When a freestanding sheet of boron antimonide is calculated with PBE+D3(BJ), the calculated direct band gap is 0.302 eV.
We ran HSE06 on hexagonal diamond Si [P63/mmc] and found that its calculated direct band gap is 1.734 eV. When Si (crystalline silicon, Fd-3m) is measured, the smallest direct gap is 3.35 eV (E0' transition).
When Cd3 S4 Se2 Zn3 [P3m1] is calculated with HSE06@PBE, the calculated direct band gap is 1.525 eV.
We ran r2SCAN on Al1 Bi1 O3 [R3m] and found that its calculated direct band gap is 3.401 eV.
We ran PBE on ordered Sn0.5Ge0.5O2 [P-42_1m] and found that its calculated direct band gap is 0.305 eV.
We ran PBEsol on CsCuMoS4 [F-43m] and found that its calculated direct band gap is 1.508 eV.
We ran PBE on B1 In1 P2 [P-4m2] ((001) in-plane biaxial strain of +3%) and found that its calculated direct band gap is 0.424 eV.
We ran HSE06 on BiNbO4 [Pnna] (+4.5% shear strain between [100] and [010]) (remark: doubtful: the step to a band edge, which was taken from another method's bands, may not hold here) and found that its calculated direct band gap is 4.456 eV. Experiment gives BiNbO4 (P-1) an optical gap of 3.36 eV (at an unstated temperature, by diffuse reflectance, on a polycrystal).
We ran PBE on Hf1 Mg4 O8 Sn1 [C2/m] and found that its calculated direct band gap is 3.105 eV.
When HgO [P3221] (-1.5% biaxial strain in the (0001) plane) is calculated with HSE06@PBE, the calculated direct band gap is 2.294 eV.
We ran HSE06 on Ge2 O4 Sn1 Zn1 [I4mm] and found that its calculated direct band gap is 1.901 eV.
We ran HSE06@PBE on a freestanding sheet of Mo1 S5 Se1 W2 and found that its calculated direct band gap is 2.268 eV.